Q: What does r2SCANh give for zinc-blende InP (#216)?
A: The volume is 26 Å³/atom.
As measured, it has a volume of 25.41 Å³/atom (diffraction).

Q: What does r2SCAN+D3(BJ) give for HfTiVS₆ (#149)?
A: The volume is 20 Å³/atom.

Task: estimate the PET-OMat-S+D3(BJ) (machine-learned potential) result for Cr2S3Se (P3m1) (-0.5% biaxial strain in the (0001) plane).
Answer: volume 16 Å³/atom

Q: What does DFT (r2SCAN) give for Co₃Ir (#71)?
A: The volume is 12 Å³/atom.

Task: estimate the BEEF-vdW result for CoVAl (I4mm).
Answer: volume 13 Å³/atom

Task: estimate the DFT (r2SCAN) result for Ti₈AgPdZn₂ (#139) (uniaxial strain ε = +0.5% along [001]).
Answer: volume 16 Å³/atom

Task: estimate the DFT (r2SCAN) result for scheelite-type BaWO₄ (#88) (+1% biaxial strain parallel to (100)).
Answer: volume 17 Å³/atom

Q: What does PET-MAD-S 1.6+D3(BJ) (machine-learned potential) give for CaBi₂O₆ (#162) (-0.5% biaxial strain parallel to (101̄0))?
A: The volume is 14 Å³/atom.